LiBGeO4 (I-4), at 1.5 GPa | PBEsol | lattice constant a 4.488 Å | lattice constant c 6.867 Å | density 3.706 g/cm³ | mean distance to the nearest neighbour 1.586 Å | shortest distance from B to its first shell of neighbours 1.474 Å | longest distance from B to its first shell of neighbours 1.474 Å; vs measured: LiBGeO4 (I-4) at ambient pressure: a = 4.501, c = 6.898 Å
WAlN2 (#156) | r2SCAN | lattice constant a 2.976 Å | lattice constant c 5.770 Å | density 8.964 g/cm³ | mean distance to the nearest neighbour 1.894 Å
CaZn2Sb2 (#164) | r2SCAN | lattice constant a 4.444 Å | lattice constant c 7.470 Å | density 5.385 g/cm³ | mean distance to the nearest neighbour 2.794 Å; vs measured: a = 4.434, c = 7.449 Å (trigonal CaAl2Si2 type, 173 K, single crystal x-ray diffraction)
ScInN2 (#115) | PBEsol | lattice constant a 3.494 Å | lattice constant c 4.834 Å | density 5.284 g/cm³ | mean distance to the nearest neighbour 2.107 Å | shortest distance from In to its first shell of neighbours 2.162 Å | longest distance from In to its first shell of neighbours 2.162 Å
cubic titanium(II) hydride | r2SCAN | lattice constant a 4.405 Å | density 3.877 g/cm³ | mean distance to the nearest neighbour 1.907 Å | shortest distance from H to its first shell of neighbours 1.907 Å | longest distance from H to its first shell of neighbours 1.907 Å; vs measured: a = 4.475 Å (cubic, 300 K), density = 3.752 g/cm³ (fcc)
2H-LiNbS2 (P63/mmc), -1.5% uniaxial strain along [0001] | PBEsol | lattice constant a 3.338 Å | lattice constant c 12.66 Å | density 4.457 g/cm³ | mean distance to the nearest neighbour 2.485 Å | shortest distance from Nb to its first shell of neighbours 2.475 Å | longest distance from Nb to its first shell of neighbours 2.475 Å; vs measured: unstrained LiNbS2 (P63/mmc): a = 3.331, c = 12.9 Å (diffraction)
zincite (zinc monoxide), pressurized to 2.5 GPa | PBEsol | lattice constant a 3.220 Å | lattice constant c 5.196 Å | density 5.792 g/cm³ | mean distance to the nearest neighbour 1.963 Å | shortest distance from O to its first shell of neighbours 1.963 Å | longest distance from O to its first shell of neighbours 1.969 Å; vs measured: ZnO (wurtzite, P63mc) at ambient pressure: a = 3.25 Å (bulk); ZnO (zincite, P63mc) at ambient pressure: density = 5.68 g/cm³ (from specific gravity)
diamond cubic Si (Fd-3m), at 4.5 GPa | PBEsol | lattice constant a 5.357 Å | density 2.427 g/cm³ | mean distance to the nearest neighbour 2.319 Å | shortest distance from Si to its first shell of neighbours 2.319 Å | longest distance from Si to its first shell of neighbours 2.319 Å | change in volume -4.277 %; vs measured: Si (Fd-3m) at ambient pressure: a = 5.431 Å (crystalline); Si (diamond, Fd-3m) at ambient pressure: density = 2.34 g/cm³ (theoretical (fully dense))